DFT results

hexagonal YAlO$_3$, on the r2SCAN structure / LC-ωPBE / computed smallest direct band-gap energy E$_g$,dir: 11.21 eV
zincblende InSb / SCAN / C33: 62.7 GPa / C44: 29.6 GPa / C66: 29.6 GPa [measured: C44 = 30.2 GPa (ZnS type, single crystal, adiabatic)]
rock-salt HfN in Fm-3m / r2SCAN0 / isotropic shear modulus: 175 GPa / polycrystalline elastic modulus E: 440 GPa / isotropic Poisson's ratio: 0.255 / C11: 640 GPa / C12: 129 GPa / C13: 129 GPa [measured: shear modulus = 202 GPa (cubic), Young's modulus = 530 GPa (fcc), Poisson's ratio = 0.28 (sound velocity), C11 = 679 GPa (rock salt), C12 = 119 GPa (rock salt)]
marcasite-type RuP$_2$ / LDA / formation energy: -0.72 eV/atom
beta-LiGaO$_2$ / BEEF-vdW / isotropic shear modulus: 49.6 GPa / polycrystalline elastic modulus E: 125 GPa / isotropic Poisson's ratio: 0.260 / C11: 168 GPa / C12: 64.1 GPa / C13: 45.8 GPa
C15 GdIr$_2$ / revPBE+D3 / magnetization M: 2.34 μ_B/atom [measured: saturation moment per atom = 2.3 μB (MgCu2 type, 0 K)]
perovskite GdScO$_3$, on the r2SCAN structure / HSE06 (remark: on the structure from r²SCAN) / optical permittivity ε$_{opt}$: 4.21
β-MnS / r2SCAN0 / computed E$_{gap}$: 4.64 eV